Crystal, Space group, Case, experimental value, Functional, Remark, Result
Sr2Au4AgSn3, P-4m2, +2% biaxial strain in the (001) plane, -, r2SCAN+rVV10, -, density of states N(E) averaged over approximately EF ± 0.2 eV 0.334 states/eV per atom
SbTa₅, #10, -, -, DFT (PBEsol), -, density of states N(E) averaged over approximately EF ± 0.2 eV 0.656 states/eV per atom; Voigt–Reuss–Hill shear modulus 67.14 GPa; Hill Young's modulus EH 181.1 GPa; Poisson's ratio (Voigt–Reuss–Hill average) 0.348; aggregate compressional wave velocity VP 4.284 km s⁻¹; transverse sound velocity vt of the polycrystalline aggregate 2.066 km s⁻¹
Ca₂O₄V, #139, -, -, PBEsol+DMFT, -, highest long-lived on-site d-electron moment in the paramagnetic (PM) phase 0.626 Bohr magnetons; highest instantaneous on-site magnetic moment of the d electrons 1.572 Bohr magnetons; quasiparticle mass enhancement factor m*/mb 1.974
Se₂Ta, #14, -, -, DFT (LDA), doubtful: it includes the strain energy of another functional's geometry, formation energy from the elements -0.62 eV atom⁻¹
vacancy-ordered double perovskite Br₆Cs₂Te, #225, -, -, MGGAC, -, calculated minimum direct band gap 2.890 eV
Cs3SO4H, P-43m, -1% uniaxial strain along [111], -, hybrid DFT (HSE06), -, calculated band-gap energy 3.86 eV
BaFe₄O₇, #176, uniaxial strain ε = +1.5% along [11̄00], "unstrained BaFe4O7 (P63/m): a = 5.16, c = 13.811 Å (diffraction)", hybrid DFT (HSE06), not the ground state, lattice parameter c 13.79 Å; theoretical density 4.840 g/cm³; mean NN distance 1.980 Å; shortest center-to-vertex distance in the Fe coordination polyhedron 1.869 Å; longest Fe–X distance (X = first-shell neighbor) 2.085 Å; average transverse strain -0.496 %
ClCsGeO₆, #149, "[112̄0] axis strained by +1.6%, remaining dimensions unchanged", -, DFT (r2SCAN), -, electron effective mass m* 0.74 m0
Sr2NiO4, I4/mmm, spins ferromagnetic, -, sX-LDA, -, calculated band-gap energy 0.00 eV
Ge₂H₆O₂S, #63, uniaxial strain ε = -2.25% along [010], -, r2SCAN+D3(BJ), -, calculated band-gap energy 3.38 eV
CMoSiTi, #160, at 6 GPa, -, DFT (r2SCAN), -, volume 12.7 A^3/atom
SbAl2NAs2, Imm2, -, -, DFT (PBEsol), -, calculated band-gap energy 0.00 eV
Mg₃O₈V₂Zn, #166, uniaxial strain ε = -1.2% along [0001], -, hybrid DFT (HSE06), -, net spin moment 0.14 Bohr magnetons per atom
C6H8I4Hg2N2, P-1, -, -, DFT (LDA), doubtful, orientationally averaged effective hole mass (harmonic average) 1.386 m0
CdNa₂SSe₃Sn, #8, -, -, DFT (PBEsol), -, incompressibility 29 GPa
C₈Si₄VZr₃, #1, -, -, DFT (PBEsol), -, theoretical density 4.572 g/cm³; mean NN distance 1.935 Å; unit-cell edge length a 5.913 Å; b lattice parameter 5.924 Å; lattice parameter c 6.560 Å; average nearest-neighbor distance at the 5-coordinate V site 2.122 Å